First-principles data

## W3VN4 [Pm]
PBEsol results
lowest optical phonon at the zone centre (negative if imaginary): 98.74 cm⁻¹

## Ir4PdAuZn6 [I4/mmm], -1% uniaxial strain along [001]
HSE06 results
calculated band gap: 0.00 eV

## cubic perovskite BaZrO3
LDA results
static dielectric constant: 69.2
measured: static permittivity 40 (perovskite, ceramic)

## PbO [P2_13], constrained to the SnO lattice
HSE06 results
calculated band gap: 2.94 eV
measured: unstrained PbO (α-PbO litharge, tetragonal, P4/nmm): band gap 1.92 eV

## Ga5PAs4 [I-4]
PET-OMAD-S (machine-learned potential) results
shear modulus (Hill average): 38.29 GPa
Young's modulus (Hill average): 96.32 GPa
elastic constant C11: 108.8 GPa
elastic constant C12: 40.32 GPa
elastic constant C13: 49.58 GPa
elastic constant C33: 100.2 GPa

## SrAlSi2 [P-3m1], on the lattice of LaAlSi2
HISS results
calculated band gap: 0.00 eV

## TaV3Pd4 [I4mm]
r²SCAN results
volume: 14.7 Å³ per atom

## CsIF6 [R-3m]
PBEsol results
shear modulus (Hill average): 5.34 GPa
Young's modulus (Hill average): 13.91 GPa
elastic constant C11: 23.66 GPa
elastic constant C12: 9.77 GPa
elastic constant C13: 4.89 GPa

## wurtzite-derived Mg2PN3, (100) in-plane biaxial strain of -1%
PBEsol results
calculated band gap: 3.70 eV
measured: unstrained Mg2PN3 (Cmc21): optical gap 5.0 eV (at an unstated temperature, by diffuse reflectance spectroscopy)

## Pb4CdTe5 [I4/m]
TM results
volume: 32.4 Å³ per atom

## SnSbSe [Pmn2_1]
PET-MAD-S 1.6 (machine-learned potential) results
formation energy: -0.07 eV per atom

## LiZnAsO4 [I-4]
SevenNet-l3i5+D3(BJ) (machine-learned potential) results
bulk modulus: 57 GPa

## 1T-ZrTe2 [P-3m1], under uniaxial strain of +4.5% in the [1-100] direction, other dimensions fixed
HSE06+D3(BJ) results
calculated band gap: 0.00 eV

## Mn3SnGe2 [P6/mmm]
optB86b-vdW results
formation energy: -0.11 eV per atom

## La4S2TeSeH4 [C2/m]
r²SCAN results
mean electronic relative permittivity: 7.321
long-wavelength refractive index (mean over directions): 2.706

## GaAl5SbAs5 [P3m1]
SevenNet-l3i5 (machine-learned potential) results
lowest optical phonon at the zone centre (negative if imaginary): 37.30 cm⁻¹

## Li2Pb2S3 [C2/m]
LDA results
remark: doubtful: it relaxed to a cell whose proportions differ from the given one's by over 8%
lowest optical phonon at the zone centre (negative if imaginary): 55.29 cm⁻¹

## InAl3P3As [Pmm2], (001) in-plane biaxial strain of +0.75%
r²SCAN results
static dielectric constant: 10.4

## Ti2Co3NiAl6 [I4mm], at 3 GPa
r²SCAN results
volume: 12.7 Å³ per atom

## MgCoGe [P4/nmm]
optPBE-vdW results
remark: without LO-TO splitting
highest zone-center phonon: 282 cm⁻¹

## NiPtF6 [R-3], (10-10) in-plane biaxial strain of +1.5%
HSE06 results
calculated band gap: 4.38 eV

## L12 Ni3Sn, uniaxial strain ε = +1.6% along [001]
HISS results
density of states within about 0.2 eV of the Fermi level: 0.295 states/eV per atom
mean Fermi velocity: 3.298 10⁵ m/s
energy relative to the unstrained cell: 1.541 meV/atom
uniaxial stress, positive in tension: 2.718 GPa

## YZn4Ag [F-43m]
PBEsol results
remark: doubtful: the cell is unstable against strain in DFT
elastic constant C11: 49.91 GPa
elastic constant C12: 107.5 GPa
elastic constant C44: 31.86 GPa

## GeSiC2 [P-4m2], at 8 GPa
PET-OMAD-S (machine-learned potential) results
mean lattice thermal conductivity at 300 K: 241.1 W/(m K)
lattice thermal conductivity across the c axis at 300 K: 257.9 W/(m K)
lattice thermal conductivity along the c axis at 300 K: 207.7 W/(m K)
mean lattice thermal conductivity at 300 K with a single isotope of each element: 422.7 W/(m K)

## K2RhO2F [P-3m1]
PBEsol results
bulk modulus: 95 GPa

## Fe2Pt [Cmmm]
HSE06 results
formation energy: -0.39 eV per atom

## PdB [Cmcm]
HISS results
lowest optical phonon at the zone centre (negative if imaginary): 169.2 cm⁻¹

## Hg3ZnS2Te2 [Pmm2], -1.2% biaxial strain in the (001) plane
r²SCAN results
energy relative to the unstrained cell: 1.246 meV/atom
mean in-plane stress, positive in tension: -0.583 GPa

## RbK2Cu3P2 [R-3m]
r²SCAN results
mean electronic relative permittivity: 6.667
long-wavelength refractive index (mean over directions): 2.582

## CsAlF4 [P4/mmm], on the lattice of RbAlF4
HSE06+BSE results
binding energy of the lowest direct exciton: 1.296 eV
energy of the lowest bright exciton: 8.829 eV
refractive index at 589 nm with excitons: 1.562

## MgCdSe2 [P-4m2]
r²SCAN results
mean lattice thermal conductivity at 300 K: 8.095 W/(m K)
lattice thermal conductivity across the c axis at 300 K: 8.701 W/(m K)
lattice thermal conductivity along the c axis at 300 K: 6.883 W/(m K)
mean lattice thermal conductivity at 300 K with a single isotope of each element: 8.399 W/(m K)

## monoclinic As2Se3, uniaxial strain ε = -3% along [001]
HSE06+D3(BJ) results
calculated smallest direct gap: 1.994 eV
energy relative to the unstrained cell: 7.125 meV/atom
uniaxial stress, positive in tension: -3.161 GPa
measured: unstrained As2Se3 (phase not stated): smallest direct gap 2.2 eV (single crystal, optical absorption and photoconduction)